Calculated properties

formula & symmetry & case & observed & functional & remark & result \\
\hline
CuGaCd & #47 & - & - & DFT-PBEsol & - & lattice parameter along the a axis 2.773 Å; b lattice parameter 4.121 Å; c-axis length 4.604 Å; theoretical density 7.753 g/cm3; mean NN distance 2.552 Å; smallest first-neighbour distance of copper 2.484 Å \\
HfZr2O6 & Immm & - & - & revPBE & - & CBM effective mass 0.82 m_e \\
Ag$_{2}$InGaS$_{4}$ & #82 & - & - & DFT-PBE & - & lattice parameter along the a axis 5.845 Å; c-axis length 11.07 Å; theoretical density 4.641 g/cm3; mean NN distance 2.405 Å; smallest first-neighbour distance of gallium 2.318 Å; first-shell Ga bond distance (max.) 2.318 Å \\
GeSc$_{2}$Se$_{2}$Te$_{2}$ & #160 & 3 GPa & - & PBE+D3(BJ) & - & lattice parameter along the a axis 3.656 Å; c-axis length 44.24 Å; theoretical density 5.600 g/cm3; mean NN distance 2.663 Å; smallest first-neighbour distance of germanium 2.565 Å; first-shell Ge bond distance (max.) 2.828 Å \\
Nb & Im-3m & - & - & PW91 & - & average DOS within approximately ±0.2 eV of the Fermi level 1.478 states/eV per atom; ⟨v$_{F}$⟩ 5.717 10⁵ m/s \\
SnCdO2 & P4mm & - & - & DFT (LDA) & - & ΔH$_{f}$ -1.06 eV/atom \\
β-Mn2V2O7 & C2/m & -1.2% uniaxial strain along [010] & - & DFT-PBE & - & first-shell V bond distance (max.) 1.805 Å; average strain perpendicular to the loading direction 0.396 % \\
GaSb & - & ε$_{biax}$ = +1.5% in the (110) plane & unstrained GaSb (zinc blende, F-43m): band gap = 0.73 eV (300 K, direct) & DFT-PBEsol & - & calculated band gap 0.00 eV \\
AuAg$_{2}$Sn & #187 & - & - & MACE-MPA-0 (machine-learned potential) & - & Voigt–Reuss–Hill shear modulus 12.65 GPa; Young's modulus (Voigt–Reuss–Hill average) 35.65 GPa; elastic stiffness coefficient c$_{11}$ 78.29 GPa; elastic stiffness coefficient c$_{12}$ 59.24 GPa; elastic stiffness coefficient c$_{13}$ 55.21 GPa; elastic stiffness coefficient c$_{33}$ 98.76 GPa \\
LiBiO$_{2}$ & #99 & ε$_{biax}$ = +3% in the (100) plane & - & r2SCAN+D4 & - & calculated band gap 1.78 eV \\
Sn$_{4}$SSe$_{2}$Te & #47 & - & - & PET-OMat-S (machine-learned potential) & - & lowest Γ-point phonon frequency excluding acoustic modes (imaginary reported as negative) -91.64 1/cm \\
InP & - & -0.75% [110] uniaxial strain & unstrained InP (zinc blende, F-43m): highest zone-centre phonon = 302 cm⁻¹ (confocal micro-Raman) & Vashishta (force field) & without LO-TO splitting & maximum zone-center phonon frequency (no LO-TO splitting) 323 1/cm \\
Pt$_{3}$Zn$_{3}$Sn$_{2}$ & #25 & ε$_{biax}$ = +2% in the (010) plane & - & PET-MAD-S 1.6 (machine-learned potential) & - & cell volume per atom 17.4 Å³ per atom \\
InGaAl4N6 & P3m1, No. 156 & +0.8% biaxial strain in the (11-20) plane & - & HSE06@PBE & - & calculated band gap 2.50 eV \\
B2 NiAl & - & - & shear modulus = 71.5 GPa (polycrystal, 295 K), Young's modulus = 190 GPa, C11 = 204.6 GPa (single crystal), C12 = 143 GPa (B2, single crystal, 298 K) & optB88-vdW & - & average DOS within approximately ±0.2 eV of the Fermi level 0.419 states/eV per atom; ⟨v$_{F}$⟩ 7.406 10⁵ m/s; Voigt–Reuss–Hill shear modulus 70.66 GPa; Young's modulus (Voigt–Reuss–Hill average) 184.1 GPa; elastic stiffness coefficient c$_{11}$ 205.4 GPa; elastic stiffness coefficient c$_{12}$ 131.0 GPa \\
trigonal PbZnSb4O12 & P-31m, No. 162 & - & - & DFT-PBEsol & - & ΔH$_{f}$ -1.46 eV/atom \\
RbCl & #221 & ε$_{biax}$ = -1% in the (110) plane & unstrained RbCl (Fm-3m): band gap = 8.3 eV & DFT-PBE & - & calculated minimum direct band gap 5.263 eV \\
In2Te5 & I4/m & +2.25% uniaxial strain along [001] & unstrained In2Te5 (C2/c): volume = 35.19 Å³/atom (diffraction) & CHGNet 0.3.0 (machine-learned potential) & - & cell volume per atom 37.3 Å³ per atom \\
Ca2Co2SiO7 & P-421m & - & - & PBE+U & - & largest local spin magnetic moment μ$_{spin}$ 2.950 μB \\
Hf$_{2}$NbO$_{6}$ & #164 & +0.75% [1$\bar{1}$00] uniaxial strain & - & DFT-PBEsol & - & average DOS within approximately ±0.2 eV of the Fermi level 0.687 states/eV per atom; ΔE vs. the undeformed cell 0.298 meV/atom; stress along the uniaxial loading direction (positive for tension) 1.375 GPa \\
ordered PdSi$_{0.5}$Ge$_{0.5}$ & #4 & -2% [010] uniaxial strain & - & DFT-PBE & - & average DOS within approximately ±0.2 eV of the Fermi level 0.302 states/eV per atom; ΔE vs. the undeformed cell 2.562 meV/atom; stress along the uniaxial loading direction (positive for tension) -2.701 GPa \\
Nb3Bi & Pm-3n & - & - & DFT-PBE & - & cell volume per atom 19.4 Å³ per atom \\
BiScAl2O6 & I-42m & - & - & DFT-PBE & doubtful: it includes the strain energy of another functional's geometry & ΔH$_{f}$ -2.52 eV/atom \\
TaHfN & P31m & - & - & DFT (r2SCAN) & - & average DOS within approximately ±0.2 eV of the Fermi level 0.333 states/eV per atom \\
ordered AlP$_{0.5}$As$_{0.5}$ & #160 & - & - & DFT-PBEsol & - & reciprocal of the direction-averaged inverse hole effective mass 0.278 m_e; Voigt–Reuss–Hill shear modulus 42.52 GPa; Young's modulus (Voigt–Reuss–Hill average) 108.2 GPa; elastic stiffness coefficient c$_{11}$ 144.4 GPa; elastic stiffness coefficient c$_{12}$ 51.26 GPa \\
NaBiZr$_{2}$O$_{6}$ & #25 & - & - & DFT (r2SCAN) & - & calculated minimum direct band gap 3.861 eV \\
Ge$_{11}$Si & #8 & - & - & DFT-PBEsol & doubtful: it includes the strain energy of another functional's geometry & ΔH$_{f}$ 0.01 eV/atom \\
FePd & #221 & - & - & r2SCAN+rVV10 & not the ground state; doubtful: it includes the strain energy of another functional's geometry & total energy with respect to the CuPt structure type 15.68 meV/atom \\
HFeO$_{2}$ & #63 & - & HFeO2 (Cmc21): volume = 9.31 Å³/atom (diffraction) & DFT (LDA) & - & cell volume per atom 7.3 Å³ per atom \\
NaLaHf2O6 & Amm2 & - & - & DFT-PBEsol & - & ΔH$_{f}$ -3.36 eV/atom \\
HfW$_{3}$S$_{4}$O$_{4}$ & #65 & - & - & DFT-PBE & - & cell volume per atom 15.2 Å³ per atom \\
ordered NbAs$_{0.25}$P$_{0.75}$ & #5 & ε$_{biax}$ = -2% in the (001) plane & - & DFT (LDA) & doubtful & average DOS within approximately ±0.2 eV of the Fermi level 0.099 states/eV per atom; ΔE vs. the undeformed cell 20.05 meV/atom \\